When Bi (R-3m) is measured, the volume is 35.39 Å³/atom (diffraction). elemental bismuth (Bi) (P4/nmm, no. 129) was studied in CHGNet 0.3.0 (machine-learned potential) (remark: doubtful), where its volume equals 35.3 Å³ per atom. AlNaTe2 (I4/mcm, no. 140) was studied in PBE+D4, where its volume equals 27.8 Å³ per atom. Within PBE+D3(BJ), Mo2S3Se (P-3m1, no. 164) is found to have a volume of 17.8 Å³ per atom. Experiment gives unstrained TiO2 (Pbca) a volume of 10.72 Å³/atom (diffraction). Within rigid-ion Morse (force field), brookite titanium(IV) oxide (uniaxial strain ε = -3% along [010]) is found to have a volume of 10.7 Å³ per atom. Within DFT-PBEsol, MgCdNiO3 (Cmcm) is found to have a volume of 11.3 Å³ per atom. Experiment gives unstrained MoS2 (R3m) a volume of 17.68 Å³/atom (diffraction). Within GFN1-xTB (tight binding), 3R-moly disulfide (uniaxial strain ε = -1% along [0001]) (remark: doubtful: it relaxed to a cell whose proportions differ from the given one's by over 8%) is found to have a volume of 17.6 Å³ per atom. Cd6S5Se (P-3m1, no. 164) was studied in MACE-MPA-0 (machine-learned potential), where its volume equals 21.3 Å³ per atom. When NiCl2 (R-3m) is measured, the volume is 20.31 Å³/atom (diffraction). nickelous chloride (NiCl2) (P42nm, no. 102) was studied in SevenNet-l3i5 (machine-learned potential), where its volume equals 18.2 Å³ per atom. Within DFT-PBE, GeO6Si2 (C222, no. 21) (biaxially strained by -1.6% in the (001) plane) is found to have a volume of 14.7 Å³ per atom. Ag2FeO4Si (Pc, no. 7) was studied in PBE+U, where its volume equals 13.8 Å³ per atom. cesium strontium bromide (CsSrBr3) (Pnma, no. 62) was studied in SevenNet-0 (machine-learned potential), where its volume equals 42.3 Å³ per atom. AgBr2F2Sb (P4mm, no. 99) (biaxially strained by +1% in the (001) plane) was studied in PBE+D3(BJ), where its volume equals 21.3 Å³ per atom. Within DFT-r2SCAN, BaO6PbTi2 (Imm2, no. 44) (biaxially strained by -0.5% in the (001) plane) is found to have a volume of 12.7 Å³ per atom. Within DFT-PBEsol, AlAsInSb (R3m, no. 160) is found to have a volume of 28.5 Å³ per atom. PSe (P-3m1, no. 164) (uniaxial strain ε = +2.25% along [11-20]) was studied in PBE+D3(BJ), where its volume equals 19.4 Å³ per atom. Within rigid-ion Morse (force field), MgZnO2 (Cmmm) (+0.8% biaxial strain in the (001) plane) is found to have a volume of 12.5 Å³ per atom. As2EuKPt2 (P-3m1, no. 164) was studied in DFT-PBEsol, where its volume equals 23.6 Å³ per atom. Within DFT-PBE, AlAs2B (P-4m2, no. 115) is found to have a volume of 18.5 Å³ per atom. Within DFT-r2SCAN, Mo2RuN3 (Cmc21) is found to have a volume of 10.0 Å³ per atom. Within DFT-PBEsol, Cu7Ni (Fm-3m) (-0.8% biaxial strain in the (001) plane) is found to have a volume of 11.1 Å³ per atom. Within DFT-PBEsol, SbTeTh (P4/nmm, no. 129) is found to have a volume of 28.9 Å³ per atom. WCrO6 (Pmm2) was studied in PET-MAD-S 1.6 (machine-learned potential) (remark: doubtful: it relaxed to a cell whose proportions differ from the given one's by over 8%), where its volume equals 14.0 Å³ per atom. When CdF2 (Fm-3m) is measured, the volume is 13.03 Å³/atom (diffraction). Within PBEsol+D3(BJ), cubic cadmium difluoride is found to have a volume of 12.9 Å³ per atom. Within DFT-r2SCAN, Ga2InN4Sc (P2/m, no. 10) is found to have a volume of 10.7 Å³ per atom.